Calculated properties

orthorhombic PbZn₂SeTe₂ (#44) was studied in PET-OMAD-S (machine-learned potential) (remark: without LO-TO splitting), where its highest zone-center phonon equals 187 cm⁻¹. Within rigid-ion Morse (force field), monoclinic Li₂CoGeO₄ (#10) (remark: without LO-TO splitting) is found to have a highest zone-center phonon of 803 cm⁻¹. Within MACE-MPA-0 (machine-learned potential), SrCaTi2O6 (I-42m) (+4.5% shear strain between [100] and [001]) (remark: without LO-TO splitting) is found to have a highest zone-center phonon of 810 cm⁻¹. wurtzite MgO (P63mc) (-1% biaxial strain in the (10-10) plane) was studied in rigid-ion Morse (force field) (remark: without LO-TO splitting), where its highest zone-center phonon equals 613 cm⁻¹. When unstrained MgO (rocksalt, Fm-3m) is measured, the highest zone-centre phonon is 396 cm⁻¹ (single crystal, 300 K, infrared spectroscopic ellipsometry). Within PET-MAD-S 1.6 (machine-learned potential), trigonal Ca₂NF (#164) (remark: without LO-TO splitting) is found to have a highest zone-center phonon of 530 cm⁻¹. trigonal ordered In₀.₅Ga₀.₅As (#156) ((10-10) plane strained biaxially by -1%) was studied in PET-OMat-S (machine-learned potential) (remark: without LO-TO splitting), where its highest zone-center phonon equals 235 cm⁻¹. Within PET-OMat-S (machine-learned potential), Ni2AsI (R3m) (remark: without LO-TO splitting) is found to have a highest zone-center phonon of 262 cm⁻¹. rhombohedral SnTe (tin telluride) (#166) (fixed GeTe cell) was studied in DFT-PBE (remark: without LO-TO splitting), where its highest zone-center phonon equals 91 cm⁻¹. Experimentally, unstrained SnTe (rock salt, Fm-3m) has a zone-centre TO phonon of 3.2 meV, or 25.8 cm⁻¹ (4 K).